Computed values

Within r2SCAN, Heusler AlMnIr2(110) (Fm-3m, no. 225) is found to have a work function φ of 4.9 eV.

The (0001) surface of NaY2Te4 (R-3m) was studied in r2SCAN+rVV10, where its work function φ equals 6.4 eV.

Within r2SCAN, GaNb3Si5(0001) (P3_121, no. 152) is found to have a work function φ of 3.9 eV.

Ta2Ce2C3(101) (C2/m, no. 12) was studied in PBEsol, where its work function φ equals 3.3 eV.

Mo6BaO12(3-1-24) (R-3, no. 148) was studied in r2SCAN, where its work function φ equals 4.1 eV.

Within r2SCAN, Al2OsFeTa2(111) (C2/m, no. 12) is found to have a work function φ of 4.3 eV.

Within r2SCAN, CoSrGe3(100) (I4mm, no. 107) (without spin polarization) is found to have a work function φ of 3.7 eV.

CoFeTaTiAs2(010) (Pmm2, no. 25) (without spin polarization) was studied in r2SCAN, where its work function φ equals 4.1 eV.

Within r2SCAN+rVV10, Th2C(10-17) (R-3m, no. 166) is found to have a work function φ of 2.9 eV.

The (21-30) surface of Mo2ZnN (P63/mmc) was studied in PBEsol, where its work function φ equals 4.3 eV.

IrZrSi(013) (Pnma, no. 62) was studied in r2SCAN, where its work function φ equals 4.1 eV.

Within r2SCAN, Ru2Sm3Ge4(31-1) (C2/m, no. 12) is found to have a work function φ of 3.8 eV.

ReHf(310) (Pm-3m, no. 221) was studied in r2SCAN, where its work function φ equals 3.7 eV.

Within r2SCAN, ThGe(11-28) (P6_3/mmc, no. 194) is found to have a work function φ of 3.1 eV.

Within PBEsol, the (213) surface of ZrRh2Bi (I4/mmm) is found to have a work function φ of 4.2 eV.

The (100) surface of ZnRh4O8 (Imm2) was studied in r2SCAN, where its work function φ equals 5.2 eV.

Al3Ca(110) (Pm-3m, no. 221) was studied in r2SCAN, where its work function φ equals 3.9 eV.

Within vdW-DF-cx, LaTe3(001) (P2_1/m, no. 11) is found to have a work function φ of 5.6 eV. In the lab, LaTe3 (Cmcm) shows a work function of 4.7 eV (film, 20 nm, (010) face, Kelvin probe force microscopy immediately after exfoliation).

Within r2SCAN, Bi2Hg4Hf6N3(001) (C2/m, no. 12) is found to have a work function φ of 4.0 eV.

Ba2O(111) (P4/nmm, no. 129) was studied in r2SCAN+rVV10, where its work function φ equals 2.2 eV.

Within r2SCAN, the (11-23) surface of Zr3O2 (R-3c) is found to have a work function φ of 3.4 eV.

Within r2SCAN, Nb4CrS4(110) (I4/m, no. 87) is found to have a work function φ of 3.6 eV.

Ta5B6(101) (Cmmm, no. 65) was studied in r2SCAN, where its work function φ equals 4.3 eV.

Within r2SCAN, NiTiScSi2(011) (Pmmn, no. 59) (without spin polarization) is found to have a work function φ of 3.9 eV.

Within r2SCAN, WScC2(10-14) (R-3m, no. 166) is found to have a work function φ of 3.8 eV.

Within r2SCAN, Al3MnTa2(20-21) (P6_3/mmc, no. 194) is found to have a work function φ of 4.3 eV.

Within r2SCAN+rVV10, AlNiTe2(0001) (P-3m1, no. 164) (without spin polarization) is found to have a work function φ of 3.6 eV.

Within r2SCAN, the (100) surface of La2Hf3 (Cmcm) is found to have a work function φ of 2.5 eV.

Hg3Re3Hf5(001) (P4/mmm, no. 123) was studied in r2SCAN, where its work function φ equals 4.3 eV.

Within r2SCAN, Rh2TmGe2(001) (I4/mmm, no. 139) (terminated at a different atomic plane) is found to have a work function φ of 2.9 eV.

Within r2SCAN, AlPtNb(10-12) (P6_3/mmc, no. 194) is found to have a work function φ of 4.5 eV.

The (001) surface of Fe5SiB2 (I4/mcm) was studied in r2SCAN, where its work function φ equals 4.7 eV.